When VTa₂C₃ in I4/mmm, tetragonal (under biaxial strain of +1.5% in the (001) plane, other dimensions fixed) is calculated with DFT (r2SCAN), the mean distance to the closest neighbouring atom is 2.147 angstrom, the shortest C–X distance (X in the first shell) is 2.115 angstrom and the distance from C to its farthest first-shell neighbor is 2.319 angstrom.
We ran revTPSS on Ru₃W₄Ta in P4/mmm, tetragonal and found that its atomic volume is 15.0 Å³ per atom.
We ran PET-OMat-S (machine-learned potential) on CrMoN2 in P3m1 (-1% uniaxial strain along [1-100]) and found that its atomic volume is 9.2 Å³ per atom.
Experimentally, InN (F-43m) has a highest zone-centre phonon of 457 cm⁻¹ (film, Raman scattering). When InN (-1.5% [0001] uniaxial strain) is calculated with DFT (PBE) (remark: without LO-TO splitting), the highest optical phonon frequency at Γ is 544 cm-1.
We ran DFT (PBEsol) on MnCoPtPd in Pmm2 (-1.5% uniaxial strain along [100], other dimensions held) and found that its net magnetization is 0.00 μ_B/atom.
When NiPtFe₆ in P4/mmm, tetragonal is calculated with SevenNet-0 (machine-learned potential) (remark: doubtful: it relaxed to a cell whose proportions differ from the given one's by over 8%), the ΔHf is -0.09 eV per atom.
We ran DFT (PBE) on Cu₂Pt in P-3m1, trigonal (under biaxial strain of +1.5% in the (0001) plane, other dimensions fixed) and found that its mean distance to the closest neighbouring atom is 2.603 angstrom, its shortest Cu–X distance (X in the first shell) is 2.552 angstrom and its distance from Cu to its farthest first-shell neighbor is 2.739 angstrom.
When ordered In₀.₂₅Ga₀.₇₅Se₀.₆₂₅S₀.₃₇₅ in P3m1, trigonal is calculated with PBE+D3(BJ), the atomic volume is 24.4 Å³ per atom.